First-principles data

DFT-PBEsol run on Ge5 Si3 Sn2 (space group No. 119) finished: enthalpy of formation = 0.06 eV atom⁻¹
DFT-r2SCAN run on Hf2 O8 Si1 Zr1 (space group No. 3), in the unit cell of Hf₂ZrTiO₈ finished: average nearest-neighbor distance ⟨dNN⟩ = 1.951 Å, mean distance between the silicon site and the 6 closest atoms = 1.875 Å
optB88-vdW run on SrSn₂Sb₂ (strontium tin antimonide) (space group No. 164), in the unit cell of SrZn₂Sb₂ finished: electronic density of states near the Fermi level (within about 0.2 eV) = 0.383 states/eV per atom
DFT (LDA) run on 3R-WSe₂, at p = 3 GPa finished: volume per atom = 18.5 A^3/atom [experiment: WSe2 (P63/mmc) at ambient pressure: volume 20.26 Å³/atom (diffraction)]
MACE-MPA-0 (machine-learned potential) run on InNaO (indium sodium oxide) (space group No. 93) finished: volume per atom = 22.1 A^3/atom
PET-MAD-S 1.6 (machine-learned potential) run on Al₂O₃ (aluminum oxide) (space group No. 160), -0.75% axial strain in the [11-20] direction finished: strain-induced change in total energy = 0.448 meV/atom, axial stress under uniaxial loading (tensile positive) = -2.038 GPa
DFT (LDA) run on Ga2 S1 Se1, 2D form (remark: doubtful) finished: electron affinity (EA) = 4.05 eV
HSE06@PBE run on Al1 B1 N2 (space group No. 160), +1% axial strain in the [0001] direction finished: calculated smallest direct gap = 5.319 eV
DFT-PBE run on Nd₄Fe₁₀ZnGe₃ (neodymium iron zinc germanide) (space group No. 166) finished: enthalpy of formation = -0.07 eV atom⁻¹
DFT (LDA) run on Al2 N1 P1 (space group No. 156), (0001)-plane biaxial strain: -2% finished: strain-induced change in total energy = 8.847 meV/atom, direction-averaged in-plane stress σip (positive for tension) = -5.016 GPa
MACE-MPA-0 (machine-learned potential) run on PbCaCu2Se4 (space group P4/mmm) finished: lowest zone-centre optic mode frequency (negative when imaginary) = 29.36 1/cm
HSE06@PBE run on C5 Si4 Sn1 (space group No. 156), (0001)-plane biaxial strain: +1.5% finished: calculated band gap = 1.86 eV
DFT-r2SCAN run on CaB6 (space group Pm-3m), -1.5% uniaxial strain along [001] finished: volume per atom = 10.0 A^3/atom [experiment: unstrained CaB6 (Pm-3m): volume 10.21 Å³/atom (diffraction)]
DFT-PBE run on C2 Cd1 Co1 S6 (space group No. 148) finished: volume per atom = 17.4 A^3/atom
SevenNet-l3i5 (machine-learned potential) run on As2 Ge1 Zn1 (space group No. 115) finished: relative total energy (I-42d phase taken as zero) = 10.11 meV/atom
DFT-PBEsol run on C1 Ge2 Sn1 Zr2 (space group No. 156) (remark: doubtful: the result may have an error that comes from the set-up or the analysis) finished: Zr-site bond distance averaged over the first neighbor shell = 2.502 Å
DFT-PBEsol run on Ni-Ag-Cu-In compound NiAgCuIn (space group No. 47) finished: volumetric mass density = 9.873 g/cc, average nearest-neighbor distance ⟨dNN⟩ = 2.663 Å, unit cell dimension a = 3.535 Å, b = 3.984 Å, c-axis lattice parameter = 4.119 Å, mean distance between the nickel site and the 12 closest atoms = 2.748 Å
PET-OMat-S (machine-learned potential) run on Br2 Cl1 In3 (space group No. 187) finished: volume per atom = 36.2 A^3/atom
DFT (LDA) run on Rb₂S₃ (rubidium sulfide) (space group No. 36) (remark: doubtful: the differences between the cells may be largely numerical noise or rounding) finished: directional harmonic mean hole mass ⟨1/mh*⟩⁻¹ = 3.001 m_0
DFT-PBEsol run on LiScS₂ (lithium scandium sulfide) (space group No. 166), (0001)-plane biaxial strain: -1% finished: strain-induced change in total energy = 1.772 meV/atom, direction-averaged in-plane stress σip (positive for tension) = -1.609 GPa
RPBE run on La-Mg compound LaMg (space group No. 221), in the unit cell of LaZn finished: electronic density of states near the Fermi level (within about 0.2 eV) = 0.897 states/eV per atom, average band velocity magnitude at EF = 4.330 10⁵ m/s
DFT-PBEsol run on LaCuO3 (space group Pm-3m), started as P4/mmm finished: volume per atom = 11.2 A^3/atom [experiment: LaCuO3 (P4/mmm): volume 11.59 Å³/atom (diffraction)]
DFT-PBE run on As2 Ga1 In2 P1 (space group No. 8) (remark: doubtful: the gap is so narrow that the bands may be inverted) finished: average electron effective mass = 0.02 m_0
SevenNet-l3i5 (machine-learned potential) run on C4 Hf1 Si3 (space group No. 156), at p = 6 GPa finished: volume per atom = 11.5 A^3/atom